DFT results

When CrMo2O6V (space group No. 146) (pressure: 8 GPa) is calculated with HSE12s, the average volume per atom is 9.3 Å³ per atom. When ordered AlP0.8As0.2 (space group No. 82) (pressure: 0.5 GPa) is calculated with LDA, the average volume per atom is 20.5 Å³ per atom. We ran OFR2 on BaCaZn2Ga2 (space group P-3m1) and found that its average volume per atom is 23.4 Å³ per atom. When pyrargyrite (Ag3SbS3) (space group R3c) is calculated with HSE06, the average volume per atom is 23.7 Å³ per atom. When it is measured, the volume is 21.91 Å³/atom (diffraction). We ran r²SCAN on delafossite PdCoO2 (space group R-3m) (-1.6% biaxial strain in the (10-10) plane) and found that its average volume per atom is 10.0 Å³ per atom. When RuGa2 (space group Fddd) (at 1.5 GPa) is calculated with HSE06, the average volume per atom is 13.8 Å³ per atom. We ran HSE12s+SOC on Ba2MgIn3 (space group Cm) (at 1 GPa) and found that its average volume per atom is 32.2 Å³ per atom. We ran PBEsol on Cd4HgSe4Te (space group No. 44) and found that its average volume per atom is 29.4 Å³ per atom. We ran r²SCAN on AlVW (space group No. 156) and found that its average volume per atom is 14.7 Å³ per atom. When As2Be2GeP2Sn (space group No. 5) is calculated with optPBE-vdW, the average volume per atom is 20.5 Å³ per atom. When ordered Mg0.75Zn0.25O (space group No. 221) is calculated with N12, the average volume per atom is 9.2 Å³ per atom. When AlMnPb (space group No. 107) is calculated with HSE06 (remark: doubtful: it relaxed to a cell whose proportions differ from the given one's by over 8%), the average volume per atom is 21.4 Å³ per atom.